Computed values

NiCuZnAl in F4̄3m, #216 was studied in DFT-HSE06, where its volume per atom equals 12.4 Å³ per atom.
Within DFT-r2SCAN, alpha-vanadium(V) oxide in Pmmn, #59 is found to have a volume per atom of 12.7 Å³ per atom. Experiment gives V2O5 (Pmmn) a volume of 12.80 Å³/atom (292 K, diffraction).
Within SG4, Ga₄NP₃ in P4̄m2, #115 is found to have a volume per atom of 17.5 Å³ per atom.
Within rVV10, NbPdZn₂ in P4/mmm, #123 (remark: doubtful: it relaxed to a cell whose proportions differ from the given one's by over 8%) is found to have a volume per atom of 15.7 Å³ per atom.